PET-OMat-S (machine-learned potential) predicts that CsKNaSb [P-3m1] (-4.5% uniaxial strain along [11-20]) has a volume of 43.0 Å³/atom.
LDA gives hexagonal SrPt3Al2 [P6/mmm, #191] a volume of 17.6 Å³/atom. Measurements on it find a volume of 18.02 Å³/atom (293 K, diffraction).
rSCAN predicts that tetragonal HfIrRh2 [P4/mmm, #123] has a volume of 15.2 Å³/atom.
MS1 predicts that tetragonal LaAgO [P4/nmm, #129] has a volume of 21.4 Å³/atom.
SevenNet-0 (machine-learned potential) predicts that tetragonal Ba2Sr2As2O [I4/mmm, #139] has a volume of 30.1 Å³/atom.
PBEsol predicts that tetragonal AgInTe2 (silver indium telluride) [I-42d, #122] has a volume of 33.0 Å³/atom. When it is measured, the volume is 33.02 Å³/atom (diffraction).
HSE06 gives tetragonal MgCoGe [P4/nmm, #129] (biaxially strained by +1.5% in the (001) plane) a volume of 15.5 Å³/atom.
r²SCAN+D3(BJ) gives 2H-tungsten diselenide (ε_[11-20] = -1%, uniaxial) a volume of 20.4 Å³/atom. In experiments on unstrained WSe2 (P63/mmc), the volume is 20.26 Å³/atom (diffraction).
r²SCAN+SOC predicts that AgIr2Sn2 [P-3m1] has a volume of 19.0 Å³/atom.
PBEsol predicts that cubic RbSrMg4 [F-43m, #216] has a volume of 32.6 Å³/atom.
PET-OMat-S (machine-learned potential) gives monoclinic SrSn5Te6 [C2/m, #12] a volume of 34.0 Å³/atom.
PET-OMat-S (machine-learned potential) predicts that In5AlP6 [P-4m2] has a volume of 25.4 Å³/atom.
PET-MAD-S 1.6 (machine-learned potential) gives hexagonal CsBeP [P-6m2, #187] a volume of 24.1 Å³/atom.
PBEsol predicts that tetragonal BeLiVO4 [I-4, #82] (biaxially strained by +0.75% in the (100) plane) has a volume of 11.1 Å³/atom.
PET-OMat-S (machine-learned potential) predicts that cubic NaLi2P [Fm-3m, #225] has a volume of 15.2 Å³/atom.
r2SCAN gives orthorhombic Ca2SiAl [Cmcm, #63] a volume of 23.3 Å³/atom.
HSE06 gives ThCr2Si2-type LaCo2Si2 [I4/mmm] a volume of 15.7 Å³/atom. In the lab, it shows a volume of 16.27 Å³/atom (diffraction).
PET-OMat-S+D3(BJ) (machine-learned potential) predicts that stannite copper cadmium tin selenide [I-42m, #121] has a volume of 24.3 Å³/atom. When it is measured, the volume is 24.26 Å³/atom (diffraction).
HSE06 predicts that monoclinic LaYBiSe [Cm, #8] has a volume of 29.7 Å³/atom.
SevenNet-l3i5 (machine-learned potential) predicts that Zr6InZn [Pm-3] has a volume of 21.9 Å³/atom.
PET-OMat-S (machine-learned potential) predicts that trigonal Cr2MoRh9 [P-3m1, #164] has a volume of 13.9 Å³/atom.
PET-OMat-S+D3(BJ) (machine-learned potential) gives monoclinic ZrSnO4 [C2/m, #12] a volume of 14.7 Å³/atom.
HSE06 predicts that Ti4ZnInN2 [P-6m2] has a volume of 13.6 Å³/atom.
PBEsol predicts that TaNi6Si4 [P-6m2] has a volume of 11.7 Å³/atom.
r2SCAN gives tetragonal BaCaIn2Al2Te8 [P422, #89] (biaxially strained by -3% in the (001) plane) a volume of 34.2 Å³/atom.
PBEsol gives rhombohedral Sc2MgO4 [R3m, #160] a volume of 12.0 Å³/atom.
PBEsol gives tetragonal ordered Cd0.5Hg0.5Te [P-4m2, #115] a volume of 34.3 Å³/atom.
r²SCAN+D3(BJ) gives monoclinic NbW2S4Te2 [Cm, #8] (at 3 gigapascals) a volume of 19.7 Å³/atom.
PBEsol predicts that trigonal ordered Ba0.5Ca0.5Si2 [P-3m1, #164] has a volume of 22.4 Å³/atom.
PBEsol gives orthorhombic MgCuO2 [Cmme, #67] (ε_[010] = +3%, uniaxial) a volume of 9.4 Å³/atom.
r²SCAN+SOC predicts that tetragonal YLuAl2 [P4/mmm, #123] has a volume of 22.3 Å³/atom.
r²SCAN+rVV10 predicts that tetragonal MgNi2Al [P4/mmm, #123] (ε_[110] = +1.5%, uniaxial) has a volume of 12.7 Å³/atom.